Calculated properties

At the LDA level, H4Na2Pt (I4/mmm) shows a volume per atom of 12.0 A^3/atom. Measurements on it find a volume of 13.49 Å³/atom (diffraction).

According to revTPSS, a two-dimensional crystal of SSe3Zr2 (Cm) (2L) has a hole conductivity effective mass (directional harmonic mean) of 0.199 mₑ.

At the BLYP level, ThSi2-type BaGe2 (remark: doubtful: it includes the strain energy of another functional's geometry) shows a ΔHf of -0.51 eV/atom.

At the r²SCAN level, P substituting for As in ZrCuSiAs (P4/nmm) (1 in 8) shows a ΔE_sub of -0.37 eV.